{"compound": "SbF3", "space_group": "No. 173", "system": "under an applied pressure of 4 GPa", "method": "HSE06+D3", "density ρ [g/cm³]": 5.070, "average nearest-neighbor distance [Å]": 1.998, "average of the 3 shortest interatomic distances from the Sb site [Å]": 1.998, "experiment": "SbF3 (orthorhombic, Ama2) at ambient pressure: density = 4.379 g/cm³ (294 K)"}
{"compound": "Ga3In3NP4As", "space_group": "No. 1", "system": "+0.75% (010) biaxial strain", "method": "DFT-HSE06", "longest Ga bond length in the first coordination shell [Å]": 2.416, "(010) out-of-plane strain [%]": -0.543}
{"compound": "Cs2SeS2", "space_group": "No. 36", "system": "-3% strain applied along the [001] axis", "method": "SevenNet-0 (machine-learned potential)", "volume per atom [A^3/atom]": 37.6}
{"compound": "BaSbAsO6", "space_group": "No. 149", "method": "DFT-r2SCAN", "G_Hill [GPa]": 49.79, "Hill Young's modulus EH [GPa]": 129.6, "elastic constant C11 [GPa]": 238.9, "elastic constant C12 [GPa]": 105.7, "elastic constant C13 [GPa]": 54.90}
{"compound": "AlNiMg2", "space_group": "No. 194", "system": "+1.5% strain applied along the [1-100] axis", "method": "DFT-PBEsol", "volume per atom [A^3/atom]": 16.6}
{"compound": "Ti4O5", "space_group": "No. 87", "system": "+2% (001) biaxial strain, out-of-plane dimension fixed", "method": "DFT-r2SCAN", "remark": "doubtful", "strain energy Es [meV atom⁻¹]": 12.55}
{"compound": "Cd3MnTe4", "space_group": "R3m", "system": "no spin", "method": "SCAN", "calculated electronic band gap [eV]": 0.00}
{"compound": "ZnAgGd2", "space_group": "No. 123", "method": "DFT-r2SCAN", "volume per atom [A^3/atom]": 23.6}
{"compound": "Ag3Mn3VS8", "space_group": "R-3m", "method": "DFT-PBEsol", "volume per atom [A^3/atom]": 16.9}
{"compound": "full-Heusler GaCo2Fe", "system": "+0.8% (001) biaxial strain", "method": "PET-OMat-S (machine-learned potential)", "volume per atom [A^3/atom]": 11.8, "experiment": "unstrained GaCo2Fe (Fm-3m): volume = 11.80 Å³/atom (diffraction)"}
{"compound": "VNiSi", "space_group": "P-62m", "method": "AM05", "remark": "not the ground state; doubtful", "heat of formation [eV per atom]": -0.63}
{"compound": "SnZnHf2O6", "space_group": "R3", "method": "DFT (LDA)", "harmonic average of the effective mass of holes over crystal directions [m_0]": 1.199}